With r2SCAN+SOC, we obtain for Sb(Cu) in trigonal ZnCuS2 (space group No. 156) (+2% biaxial strain in the (0001) plane, 1/9 doping) a density of states within about 0.4 eV of the Fermi level of 0.368 states/eV per atom.
With PBE, we obtain for P substituting for Se in WVS2Se2 (space group P-6m2) (1 in 8) (remark: doubtful) a net spin moment of the cell of 2.555 μB.
With MACE-MPA-0 (machine-learned potential), we obtain for the (001) surface of K4NaCl5 (space group I4/m) (9.2 Å film) a surface energy of 0.13 J/m².
Calculations on rhombohedral Ga2TeS (space group No. 160) with PET-OMat-S+D3(BJ) (machine-learned potential) yield a lowest optical phonon at the zone centre (negative if imaginary) of 53.79 cm⁻¹.
With PBE+D3(BJ), we obtain for the (100) surface of NaZnP (space group P4/nmm) (10.0 Å film) an electron affinity of 3.16 eV.
Calculations on the (100) surface of InGaP2 (space group Pmn21) (8.0 Å film) with HSE06@PBE yield a calculated band gap of 1.97 eV. Measurements on bulk InGaP2 (phase not stated) find a band gap of 1.8 eV.
With PBEsol, we obtain for the (010) surface plane of monoclinic Nb2Ta2CN3 (space group No. 12) (7.5 Å thick) a density of states within about 0.2 eV of the Fermi level of 0.635 states/eV per atom.
With HSEsol, we obtain for trigonal WSSe (space group No. 164) a calculated band gap of 1.19 eV. In experiments on WSSe (P3m1), the optical gap is 1.84 eV (film, 1 layer, photoluminescence band centre).
With PBEsol, we obtain for the (11-20) surface plane of B8 aluminum arsenide (9.4 Å thick) a mean distance to the nearest neighbour of 2.538 Å, a distance between the film's outermost nuclei of 8.125 Å and a shortest distance between two atoms of 2.494 Å.
Calculations on the (11-20) surface of GaAl3As3Bi (space group R3m) (10.3 Å film) with LAK yield an electron affinity of 4.02 eV.
With PBEsol, we obtain for the (10-10) surface of AlVC2 (space group P63mc) (11.4 Å film) a mean distance to the nearest neighbour of 1.925 Å, a distance between the film's outermost nuclei of 10.12 Å and a shortest distance between two atoms of 1.843 Å.
With PBE, we obtain for the (001) surface of SnC (space group Pnnm) (5.3 Å film) a density of states within about 0.2 eV of the Fermi level of 0.491 states/eV per atom.
With PET-MAD-S 1.6 (machine-learned potential), we obtain for rhombohedral Au3Rb2KSb2 (space group No. 166) a formation energy of -0.53 eV per atom.
With PBE, we obtain for the (100) surface plane of monoclinic cobalt diphosphide (space group No. 14) (10.1 Å thick) an electron affinity of 5.08 eV.
With PET-OMAD-S+D3(BJ) (machine-learned potential), we obtain for the (100) surface of InAlP2 (space group Pmn21) (8.0 Å film) a surface energy of 1.01 J/m².
With PBE+D3(BJ), we obtain for monoclinic PtTaSe4 (space group No. 15) a density of states within about 0.4 eV of the Fermi level of 0.501 states/eV per atom.
Calculations on a (111)-cut slab of calcium chloride (~8 Å thick, outermost Cl replaced by I) with HSE06@PBE yield an electron affinity of 2.15 eV.
Calculations on a (100) film of TaW (about 11 Å thick, with Al for the outermost W) with r2SCAN yield a work function of 3.49 eV.
With vdW-DF, we obtain for the (001) surface plane of rutile vanadium dioxide (4.2 Å thick) a magnetic moment of 0.11 μB per atom.
With LDA, we obtain for monoclinic ZnMgO2 (space group No. 8) a calculated widest gap near the Fermi level of 1.799 eV and a calculated gap between filled and empty levels of 1.799 eV. When ZnMgO2 (alloy, P63mc) is measured, the band gap is 4.5 eV (film).
Calculations on Vac(Si)× (8-fold site) in triclinic Al8C3Si3 (space group No. 2) (simulation box of 28 atoms) with PBEsol yield a density of states within about 0.4 eV of the Fermi level of 0.247 states/eV per atom.
Calculations on CSi3 (space group P-4m2) with GFN1-xTB (tight binding) yield a density of states within about 0.4 eV of the Fermi level of 0.108 states/eV per atom.
Calculations on a nanosheet of orthorhombic Sn2PbO3 (space group No. 59) (1 layer thick) with HSE06@PBE yield an electron affinity of 1.97 eV.
Calculations on monoclinic TiBr2Cl2 (space group No. 3) with vdW-DF-cx (remark: doubtful) yield an electron effective mass of 2.64 electron masses.